Simulation summary

compound; symmetry; case; experiment; theory; calculated VBM–CBM gap [eV]
Sn2OF5; C2/m; -; -; LDA; 1.63
LaCN₂Cl; P2₁/m, no. 11; (001) in-plane biaxial strain of +1.5%; -; optB88-vdW; 3.25
Ti₃Ga; Fm3̄m, no. 225; -; -; GGA-PBE; 0.00
ordered Mg₀.₅Zn₀.₅Se; P3m1, no. 156; -; -; HSE06@PBE; 2.47
Cd₆S₃Se₂Te; Cm, no. 8; -; -; RPBE+D3; 0.63
Mo2Se2TeS; -; sheet; -; vdW-DF-cx; 0.00
ordered W₀.₅Mo₀.₅N; P3̄m1, no. 164; at 8 GPa; -; GGA-PBE; 0.00
ordered In₀.₅Ga₀.₅N; P3m1, no. 156; ordered, space group P3m1, 38% unlike pairs; In0.5Ga0.5N (alloy, wurtzite, P63mc): band gap = 1.75 eV (film, 295 K, optical absorption); PBE0@PBE; 1.91